B1 hafnium nitride, -1% [001] uniaxial strain by DFT (PBE) → density 13.81 g/cm³, mean distance to the nearest neighbour 2.245 Å, shortest distance from Hf to its first shell of neighbours 2.245 Å, longest distance from Hf to its first shell of neighbours 2.271 Å, mean transverse strain 0.162 %; vs measured: unstrained HfN (Fm-3m): density = 14 g/cm³
Mo3Co3Ge2Si (space group P-6) by DFT (PBEsol) → density 9.133 g/cm³, mean distance to the nearest neighbour 2.379 Å, lattice constant a 6.020 Å, lattice constant c 3.696 Å, mean distance from the Mo site to its 15 nearest neighbours 2.818 Å
WTaGeSi3 (space group Cm) by r2SCAN meta-GGA → density 10.06 g/cm³, mean distance to the nearest neighbour 2.637 Å, lattice constant a 8.673 Å, lattice constant b 3.271 Å, lattice constant c 6.548 Å, β of the conventional cell 112.0 °
KGaCuAs2 (space group P-4m2) by DFT-LDA → density 4.479 g/cm³, mean distance to the nearest neighbour 2.603 Å, lattice constant a 3.843 Å, lattice constant c 8.088 Å, mean distance from the K site to its 4 nearest neighbours 3.151 Å
ScAlBN3 (space group P3m1) by DFT (PBE) → density 3.321 g/cm³, mean distance to the nearest neighbour 1.780 Å, lattice constant a 3.089 Å, lattice constant c 15.10 Å, mean distance from the Sc site to its 4 nearest neighbours 2.029 Å
fluorite-type tin dioxide (space group Fm-3m) by DFT (PBE) → density 7.335 g/cm³, mean distance to the nearest neighbour 2.229 Å, lattice constant a 5.148 Å, mean distance from the Sn site to its 8 nearest neighbours 2.229 Å; vs measured: SnO2 (P42/mnm): density = 6.99 g/cm³
Hf2VN3 (space group P21/m), antiferromagnetic order between adjacent (010) planes by DFT (PBEsol) → density 11.88 g/cm³, mean distance to the nearest neighbour 2.146 Å
Ba3SrO4 (space group Pm-3m), +4.5% [001] uniaxial strain by DFT (PBE) → density 5.546 g/cm³, mean distance to the nearest neighbour 2.713 Å, shortest distance from O to its first shell of neighbours 2.713 Å, longest distance from O to its first shell of neighbours 2.866 Å, mean transverse strain -1.081 %
Al3InN4 (space group Pm-3m) by DFT-LDA → density 5.548 g/cm³, mean distance to the nearest neighbour 2.112 Å, lattice constant a 4.224 Å, mean distance from the Al site to its 6 nearest neighbours 2.112 Å
BaSnRu2O6 (space group Imm2) by DFT (PBE) → density 7.160 g/cm³, mean distance to the nearest neighbour 2.100 Å, lattice constant a 5.726 Å, lattice constant b 7.756 Å, lattice constant c 5.787 Å, mean distance from the Sn site to its 12 nearest neighbours 2.833 Å
CdZnTe2 (space group R3m) by DFT (PBE) → density 5.480 g/cm³, mean distance to the nearest neighbour 2.726 Å, lattice constant a 4.518 Å, lattice constant c 22.27 Å, mean distance from the Te site to its 4 nearest neighbours 2.774 Å
Ga2SbBN4 (space group P-6m2) by rev-vdW-DF2 → density 4.609 g/cm³, mean distance to the nearest neighbour 1.889 Å, lattice constant a 3.272 Å, lattice constant c 12.75 Å, mean distance from the Sb site to its 3 nearest neighbours 1.889 Å
Ge2GaSbTe5 (space group Cm) by r2SCAN meta-GGA → density 5.712 g/cm³, mean distance to the nearest neighbour 2.722 Å, lattice constant a 13.14 Å, lattice constant b 6.038 Å, lattice constant c 9.642 Å, β of the conventional cell 132.2 °
Heusler TiFe2Sn (space group Fm-3m), -1.5% biaxial strain in the (001) plane by DFT (PBEsol) → density 8.902 g/cm³, mean distance to the nearest neighbour 2.564 Å, shortest distance from Sn to its first shell of neighbours 2.564 Å, longest distance from Sn to its first shell of neighbours 2.564 Å, strain normal to the (001) plane 1.153 %
InGa2As3 (space group Pm), Pm-ordered, unlike-pair fraction 44% by r2SCAN meta-GGA → density 5.403 g/cm³, mean distance to the nearest neighbour 2.477 Å, lattice constant a 7.126 Å, lattice constant b 4.108 Å, lattice constant c 10.06 Å, β of the conventional cell 90.02 °
TaWMoAs3 (space group Amm2) by r2SCAN meta-GGA → density 11.42 g/cm³, mean distance to the nearest neighbour 2.569 Å, lattice constant a 3.367 Å, lattice constant b 3.371 Å, lattice constant c 17.56 Å, mean distance from the As site to its 6 nearest neighbours 2.575 Å
B2 TiRu (space group Pm-3m) by DFT (PBEsol) → density 8.758 g/cm³, mean distance to the nearest neighbour 2.637 Å, lattice constant a 3.045 Å, mean distance from the Ti site to its 8 nearest neighbours 2.637 Å; vs measured: a = 3.067 Å (B2)
Hf2ZrVN4 (space group Cmmm) by DFT (PBEsol) → density 10.61 g/cm³, mean distance to the nearest neighbour 2.191 Å, lattice constant a 6.228 Å, lattice constant b 8.857 Å, lattice constant c 3.150 Å, mean distance from the V site to its 6 nearest neighbours 2.168 Å
In4Sb3As (space group Amm2) by DFT (PBE) → density 5.374 g/cm³, mean distance to the nearest neighbour 2.781 Å, lattice constant a 4.619 Å, lattice constant b 9.234 Å, lattice constant c 13.03 Å, mean distance from the Sb site to its 4 nearest neighbours 2.855 Å
PbSnHfTiO6 (space group F-43m) by DFT (PBEsol) → density 8.390 g/cm³, mean distance to the nearest neighbour 2.136 Å, lattice constant a 8.006 Å, mean distance from the Pb site to its 12 nearest neighbours 2.831 Å
Zn2HfSiO6 (space group R3) by DFT (PBE) → density 6.807 g/cm³, mean distance to the nearest neighbour 1.891 Å, lattice constant a 5.148 Å, lattice constant c 13.82 Å, mean distance from the Hf site to its 6 nearest neighbours 2.094 Å
ZrSe2 (zirconium diselenide) (space group Pca21) by DFT (PBEsol) → density 6.134 g/cm³, mean distance to the nearest neighbour 2.634 Å, lattice constant a 6.674 Å, lattice constant b 6.335 Å, lattice constant c 6.381 Å, mean distance from the Se site to its first shell of neighbours 2.736 Å; vs measured: ZrSe2 (P-3m1): density = 5.47 g/cm³
In3NO3 (space group R-3m) by DFT (PBE) → density 6.824 g/cm³, mean distance to the nearest neighbour 2.144 Å, lattice constant a 6.503 Å, lattice constant c 16.20 Å, mean distance from the In site to its first shell of neighbours 2.215 Å
In2AlSb3 (space group P3m1) by r2SCAN meta-GGA → density 5.185 g/cm³, mean distance to the nearest neighbour 2.751 Å, lattice constant a 4.545 Å, lattice constant c 11.13 Å, mean distance from the Sb site to its 4 nearest neighbours 2.784 Å
BiAsSTe2 (space group R3m) by r2SCAN+D3(BJ) → density 6.785 g/cm³, mean distance to the nearest neighbour 2.882 Å, lattice constant a 4.072 Å, lattice constant c 58.40 Å, mean distance from the As site to its 6 nearest neighbours 2.754 Å
CdO (cadmium oxide) (space group P42/mnm) by DFT (PBE) → density 5.963 g/cm³, mean distance to the nearest neighbour 2.200 Å, lattice constant a 6.238 Å, lattice constant c 3.676 Å, mean distance from the Cd site to its 4 nearest neighbours 2.232 Å; vs measured: CdO (Fm-3m): density = 8.15 g/cm³ (293 K, crystalline)
BaMnSn2 (space group I4/mmm) by DFT (PBEsol) → density 6.086 g/cm³, mean distance to the nearest neighbour 2.979 Å, lattice constant a 4.440 Å, mean distance from the Sn site to its 4 nearest neighbours 2.888 Å
HfSnO4 (space group Cmmm) by DFT (PBEsol) → density 8.122 g/cm³, mean distance to the nearest neighbour 2.073 Å, lattice constant a 6.774 Å, lattice constant b 6.825 Å, lattice constant c 3.195 Å, mean distance from the Sn site to its 6 nearest neighbours 2.078 Å
PbMgSSe (space group R3m) by DFT (PBEsol) → density 4.867 g/cm³, mean distance to the nearest neighbour 2.599 Å, lattice constant a 4.095 Å, lattice constant c 24.14 Å, mean distance from the Mg site to its 4 nearest neighbours 2.503 Å
2H-AgCoO2 (space group P63/mmc) by DFT (PBEsol) → density 7.717 g/cm³, mean distance to the nearest neighbour 1.948 Å, lattice constant a 2.843 Å, lattice constant c 12.22 Å, mean distance from the Co site to its 6 nearest neighbours 1.895 Å
KMnBi (space group P4/nmm) by r2SCAN meta-GGA → density 5.340 g/cm³, mean distance to the nearest neighbour 3.120 Å, lattice constant a 4.761 Å, lattice constant c 8.315 Å, mean distance from the K site to its 8 nearest neighbours 3.652 Å; vs measured: a = 4.723 Å (powder, 8.5 K, neutron diffraction)
AuCrO2 (space group C2/m) by DFT (PBEsol) → density 10.07 g/cm³, mean distance to the nearest neighbour 2.004 Å, lattice constant a 5.007 Å, lattice constant b 2.975 Å, lattice constant c 6.416 Å, β of the conventional cell 104.2 °